compound & symmetry & system & method & result & experiment \\
\hline
(110) orthorhombic lead metastannate surface & Cmcm & slab thickness = 12.4 Å & DFT-PBE & theoretical electronic band gap 1.77 eV & bulk PbSnO3 (Fd-3m): band gap 2.8 eV (powder, UV-vis diffuse reflectance) \\
B2NP & Cm & - & DFT (LDA) & theoretical E_LUMO − E_HOMO 0.089 eV & - \\
MoSi2-type AlAu₂ & - & neutral Al vacancy, 27-atom simulation cell & DFT-PBE & DOS within ~0.4 eV of EF 0.290 states/eV per atom & - \\
rhombohedral IGZO & R3m & Cd at the Ga position, on 1 of 4 sublattice sites & DFT (r2SCAN) & net μ_spin per cell 1 μB; maximum spin magnetic moment on a single atom 0.261 μB & - \\